DFT (r2SCAN) run on Ta3WB4 in #38 finished: volume per atom = 11.0 A^3/atom
DFT (r2SCAN) run on ordered W0.75Mo0.25 in #139 finished: volume per atom = 15.8 A^3/atom
r²SCAN+rVV10 run on ordered ZrBr1.5Cl0.5 in #31 finished: volume per atom = 25.1 A^3/atom
DFT (r2SCAN) run on Hf3Cu2Zn4 in C2/m finished: volume per atom = 16.0 A^3/atom
r²SCAN+U run on Ba4CrNb3O12 in #229 finished: volume per atom = 13.5 A^3/atom
r²SCAN+rVV10 run on C2H12FeN10O6 in #2 finished: volume per atom = 8.9 A^3/atom; vs expt.: volume 9.81 Å³/atom (273 K, diffraction)
DFT (r2SCAN) run on FeIr5Al6 in #65 finished: volume per atom = 13.1 A^3/atom
r²SCAN+rVV10 run on Ga3AlSe4 in P63mc finished: volume per atom = 24.6 A^3/atom